tetradymite-type Sb₂SeTe₂ [R3̄m, No. 166], Al dopant on a Sb site, dopant: Al, 7.14% / LDA / calculated largest spacing between adjacent energy levels near the Fermi level: 0.314 eV / calculated gap between the highest occupied and lowest unoccupied levels: 0.314 eV [observed: undoped Sb2SeTe2 (R-3m): band gap = 0.34 eV (296 K, optical transmission)]
In₂GaN₃ [C222₁, No. 20] / r²SCAN / calculated largest spacing between adjacent energy levels near the Fermi level: 0.408 eV / calculated gap between the highest occupied and lowest unoccupied levels: 0.408 eV
LiScIrSb [F4̄3m, No. 216], Na dopant on a Li site, dopant: Na, 25% / PBE0 / calculated largest spacing between adjacent energy levels near the Fermi level: 1.908 eV / calculated gap between the highest occupied and lowest unoccupied levels: 1.908 eV
MgCdZn₂O₄ [P4̄2m, No. 111], Bi dopant on a Mg site, 1 in every 4 substituted / r²SCAN / calculated largest spacing between adjacent energy levels near the Fermi level: 1.711 eV / calculated gap between the highest occupied and lowest unoccupied levels: 0.000 eV
Al₇P₂As₃Sb₂ [R3m, No. 160], neutral antisite Al on the As sublattice (site 1 of 3), supercell of 56 atoms / LDA (remark: doubtful) / calculated largest spacing between adjacent energy levels near the Fermi level: 0.210 eV
MgIn2GeN4 [I-42m] / PBEsol / calculated largest spacing between adjacent energy levels near the Fermi level: 0.852 eV / calculated gap between the highest occupied and lowest unoccupied levels: 0.852 eV
CdHgSeTe [P4̄m2, No. 115] / HSE06 / calculated largest spacing between adjacent energy levels near the Fermi level: 0.493 eV / calculated gap between the highest occupied and lowest unoccupied levels: 0.493 eV
γ-InSe, Ta dopant on an In site (site 2 of 2), 1 in every 14 substituted / r²SCAN+rVV10 / calculated largest spacing between adjacent energy levels near the Fermi level: 0.376 eV / calculated gap between the highest occupied and lowest unoccupied levels: 0.376 eV [observed: undoped InSe (R3m): band gap = 1.26 eV (300 K, Photoluminescence)]
RbYIn₂Cl₆ [R3, No. 146] / HSE06 / calculated largest spacing between adjacent energy levels near the Fermi level: 4.348 eV / calculated gap between the highest occupied and lowest unoccupied levels: 4.348 eV
SrCa3Hf4O12 [Pm], In substituting for Ca (site 2 of 3), 1 in 6 / r²SCAN / calculated largest spacing between adjacent energy levels near the Fermi level: 2.400 eV / calculated gap between the highest occupied and lowest unoccupied levels: 0.766 eV
MgHgSn₂P₄ [I4̄, No. 82], As dopant on a P site, 1 in every 16 substituted / HSE06 / calculated largest spacing between adjacent energy levels near the Fermi level: 1.260 eV / calculated gap between the highest occupied and lowest unoccupied levels: 1.260 eV
SrSe₂ [C2/c, No. 15] / r²SCAN / calculated largest spacing between adjacent energy levels near the Fermi level: 0.881 eV / calculated gap between the highest occupied and lowest unoccupied levels: 0.881 eV
Cu₂CdSnS₂Se₂ [Fmm2, No. 42] / HISS (remark: doubtful) / calculated largest spacing between adjacent energy levels near the Fermi level: 1.488 eV
MgZnSnO₄ [Cm, No. 8] / GW (G0W0@r²SCAN) / calculated largest spacing between adjacent energy levels near the Fermi level: 2.316 eV / calculated gap between the highest occupied and lowest unoccupied levels: 2.316 eV
Cs2KCuF6 [Fm-3m] / PBEsol / calculated largest spacing between adjacent energy levels near the Fermi level: 4.696 eV / calculated gap between the highest occupied and lowest unoccupied levels: 1.135 eV
LaTaO4 [Cmc21], C substituting for O (site 1 of 4), 12.5% C / HSE06 / calculated largest spacing between adjacent energy levels near the Fermi level: 1.479 eV / calculated gap between the highest occupied and lowest unoccupied levels: 1.479 eV / M_tot per cell: 2 Bohr magnetons